First-principles data

| compound | symmetry | method | result | experimental value |
|---|---|---|---|---|
| SrGaSnH | P3m1 | DFT-r2SCAN | unit-cell edge length a 4.449 Å; c 5.164 Å; volumetric mass density 5.198 g/cm^3; mean NN distance 2.176 Å; minimum first-shell coordination distance d$_{min}$ of Sr 2.594 Å; longest Sr bond length in the first coordination shell 2.594 Å | a = 4.483, c = 5.191 Å (diffraction) |
| ZnAl2O4 spinel | Fd-3m | DFT-PBEsol | unit-cell edge length a 8.098 Å; volumetric mass density 4.587 g/cm^3; mean NN distance 1.922 Å | a = 8.12 Å (gahnite, spinel), density = 4.58 g/cm³ (293 K) |